Computed values

Calculations on MoReSe₄ [P6̄m2] with rev-vdW-DF2 yield a net magnetization of 0.1 Bohr magnetons per atom.

Calculations on Bi₃MnWO₉ [P2₁] with PBE+U yield a net magnetization of 0.3 Bohr magnetons per atom.

With DFT (PBEsol), we obtain for Ti₅Co₁₁ [P4mm] (+1.6% equibiaxial strain in (100), other strain components zero) a net magnetization of 0.4 Bohr magnetons per atom.

Calculations on LuCrO3 [Pnma] with DFT (r2SCAN) yield a net magnetization of 0.0 Bohr magnetons per atom.

With DFT (PBE), we obtain for CrCuPb₂Bi [P4₂/mnm] a net magnetization of 0.0 Bohr magnetons per atom.

Calculations on PdCo₃ [R3̄m] with PW91 yield a net magnetization of 1.4 Bohr magnetons per atom.

Calculations on V6GaSn [Pm-3] (spins ferromagnetic) with DFT (PBEsol) yield a net magnetization of 0.2 Bohr magnetons per atom.

Calculations on Fe₂PtNi [P3m1] (with the lattice vectors of Ru₂PtNi) with PW91 yield a net magnetization of 1.7 Bohr magnetons per atom.

With DFT (PBEsol), we obtain for MnFe6Pd [P4/mmm] a net magnetization of 2.1 Bohr magnetons per atom.

Calculations on NaNdBiI [P4/mmm] with DFT (PBE) (remark: doubtful: the run may have ended in a false, metastable or unconverged electronic or spin state) yield a net magnetization of 0.8 Bohr magnetons per atom.

Calculations on FePt₃Pd₂ [Pmmm] with DFT (PBEsol) yield a net magnetization of 0.7 Bohr magnetons per atom.

With DFT (PBEsol), we obtain for MnPbO₃ [R3̄c] (at 2.5 GPa) a net magnetization of 0.6 Bohr magnetons per atom.

With hybrid DFT (HSE06), we obtain for MnVO₃ [R3c] a net magnetization of 0.0 Bohr magnetons per atom.

Calculations on Li₂V₃WO₈ [C2/c] with PBE+U yield a net magnetization of 0.1 Bohr magnetons per atom.

With WC, we obtain for MnFe₂ [P3̄m1] a net magnetization of 1.7 Bohr magnetons per atom.

With DFT-LDA, we obtain for CaVS₃ [P4mm] (FM state) a net magnetization of 0.2 Bohr magnetons per atom.

With DFT (r2SCAN), we obtain for Fe₃CoNi₈ [P2/m] (+3% equibiaxial strain in (010)) a net magnetization of 1.4 Bohr magnetons per atom.

With AM05, we obtain for Fe₈CoNi₃ [P3̄m1] a net magnetization of 1.8 Bohr magnetons per atom.

Calculations on tetragonal perovskite PbVO₃ (FM state) with DFT (PBEsol) yield a net magnetization of 0.2 Bohr magnetons per atom.

With HSEsol, we obtain for Ba₂FeMoO₆ [I4/mmm] a net magnetization of 0.4 Bohr magnetons per atom. As measured, Ba2FeMoO6 (Fm-3m) has a saturation moment per atom of 0.39 μB (powder, 5 K, SQUID magnetometry at 5 T).

Calculations on Mn₃PtO [P4̄m2] (with the lattice vectors of Mn₃PtN) with DFT (PBEsol) yield a net magnetization of 0.0 Bohr magnetons per atom.

Calculations on Hf₃VO₈ [Pmm2] with DFT-LDA yield a net magnetization of 0.1 Bohr magnetons per atom.

With hybrid DFT (HSE06), we obtain for LaGdO₂Se [P3m1] (with the lattice vectors of LaGdO₂S) a net magnetization of 1.4 Bohr magnetons per atom.

Calculations on TaCrN₂ [P4/mmm] (+4.5% equibiaxial strain in (001), other strain components zero) with optB86b-vdW yield a net magnetization of 0.7 Bohr magnetons per atom.